Computed values

rhombohedral BiAlO3 in R3c, -1% biaxial strain in the (0001) plane by PBEsol -> average volume per atom 10.9 Å3/atom
In<sub>2</sub>GaSb<sub>3</sub> in Imm2 by r2SCAN -> average volume per atom 32.7 Å3/atom
W<sub>2</sub>SiC in P4/mmm by PET-OMAD-S (machine-learned potential) -> average volume per atom 12.9 Å3/atom
10H-SiC in P3m1, +2% strain applied along the [1-100] axis by GFN1-xTB (tight binding) -> average volume per atom 11.4 Å3/atom; vs experimental value: unstrained SiC (P3m1): volume 10.34 Å³/atom (diffraction)
ordered Mg<sub>0.5</sub>Zn<sub>0.5</sub>O in R-3m, -3% strain applied along the [0001] axis by rigid-ion Morse (force field) -> average volume per atom 9.1 Å3/atom
cubic TaN by PBE -> average volume per atom 10.8 Å3/atom; vs experimental value: TaN (P6/mmm): volume 11.28 Å³/atom (diffraction)
Ta<sub>3</sub>V<sub>7</sub>C<sub>6</sub> in P-62m by PET-MAD-S 1.6 (machine-learned potential) -> average volume per atom 10.4 Å3/atom
Co2Si-type Ni<sub>2</sub>Ge by LDA -> average volume per atom 11.1 Å3/atom
NbMo<sub>3</sub>Se<sub>8</sub> in Pmm2 by PBE+D3(BJ) -> average volume per atom 20.0 Å3/atom
MnFe<sub>2</sub>CoNi<sub>8</sub> in Pmm2, -0.8% equibiaxial strain in (010) by MEAM (force field) -> average volume per atom 11.2 Å3/atom
BiSbO<sub>2</sub>Te<sub>2</sub> in Cmmm by optB88-vdW -> average volume per atom 25.5 Å3/atom
Sc<sub>3</sub>Ti<sub>2</sub>N<sub>3</sub>O<sub>4</sub> in I-4m2 by LDA -> average volume per atom 10.8 Å3/atom
eta-AuSn4 in Ccce by PBEsol -> average volume per atom 24.8 Å3/atom; vs experimental value: AuSn4 (Aea2): volume 24.84 Å³/atom (diffraction)
antifluorite Mg<sub>2</sub>Pb by PET-OMat-S (machine-learned potential) -> average volume per atom 27.5 Å3/atom; vs experimental value: volume 26.62 Å³/atom (diffraction)
ordered In<sub>0.5</sub>Al<sub>0.5</sub>Sb in P-4m2, -2.25% equibiaxial strain in (001) by PBE -> average volume per atom 32.6 Å3/atom
LiFeBiNbO<sub>6</sub> in Pm by PBEsol -> average volume per atom 13.7 Å3/atom